nesquehonite (MgCO3·3H2O): calculated and measured properties

### Density
| source | value | notes |
|---|---|---|
| measured | 1.837 g/cm³ | nesquehonite, calculated from X-ray cell |
| measured | 1.9 g/cm³ | nesquehonite |
| r2SCAN+rVV10 | 1.92 g/cm³ | calculated |

### Formation energy
| source | value | notes |
|---|---|---|
| measured | -1977.3 kJ/mol for MgCO3(H2O)3, or -1.4638 eV/atom | formation enthalpy, nesquehonite, 298 K |
| r2SCAN+rVV10 | -1.482 eV/atom | calculated |

### Volume
| source | value | notes |
|---|---|---|
| measured | 8.95 Å³/atom | diffraction |
| r2SCAN+rVV10 | 8.53 Å³/atom | calculated |